First-principles data

YH3 (Fm-3m) (-2.4% biaxial strain in the (001) plane) was studied in PET-OMat-S (machine-learned potential), where its atomic volume equals 9 A^3/atom. Experiment gives unstrained YH3 (P-3c1) a volume of 9.57 Å³/atom (diffraction).

tetragonal ZnFeO2 (#123) was studied in r²SCAN, where its atomic volume equals 10 A^3/atom.

SrI2 (Fm-3m) (+1.5% biaxial strain in the (001) plane) was studied in SevenNet-0 (machine-learned potential), where its atomic volume equals 45 A^3/atom. In the lab, unstrained SrI2 (Pbca) shows a volume of 41.45 Å³/atom (diffraction).

Within GGA-PBE, cubic Cs2FeCdSi6N6 (#225) is found to have an atomic volume of 28 A^3/atom.

Within PBE+D3(BJ), trigonal Te (#152) (-1.5% biaxial strain in the (10-10) plane) is found to have an atomic volume of 31 A^3/atom. As measured, unstrained Te (P3121) has a volume of 34.00 Å³/atom (diffraction).

Within PBE+D2, cubic NbMo (#221) is found to have an atomic volume of 17 A^3/atom.

Within PET-OMAD-S (machine-learned potential), monoclinic Ca4IBr7 (#8) is found to have an atomic volume of 33 A^3/atom.

ZrSiO4 (Fmmm) was studied in MACE-MPA-0 (machine-learned potential), where its atomic volume equals 24 A^3/atom. As measured, ZrSiO4 (I41/amd) has a volume of 10.93 Å³/atom (diffraction).